Simulation summary

When a neutral Vac_Co center (next to 6 Co, 2 V and 4 Zn) in tetragonal VCo5Zn2 in #139 (32-atom supercell, elemental reference states) is calculated with r2SCAN (remark: doubtful), the formation energy is -1.70 eV.

When a (101) slab of tetragonal NbMoN in #129 (11.4 Å thick) is calculated with MVS, the density of states within about 0.2 eV of the Fermi level is 0.458 states/eV per atom.

We ran LDA on a sheet of hexagonal ZrSe2 in #186 (4-layer-thick film) (remark: doubtful: the smearing may have much effect on the result) and found that its electron affinity is 5.60 eV. Experimentally, ZrSe2 (P-3m1) has an electron affinity of 5.02 eV ((001) face, photoemission threshold minus known band gap).

We ran optB88-vdW on a Sb_Se center (next to 1 Pt and 2 Ti) in monoclinic TiPtS2Se2 in #6 (1-in-8 replacement) (remark: doubtful: it includes the strain energy of another functional's geometry) and found that its substitution energy is 1.10 eV.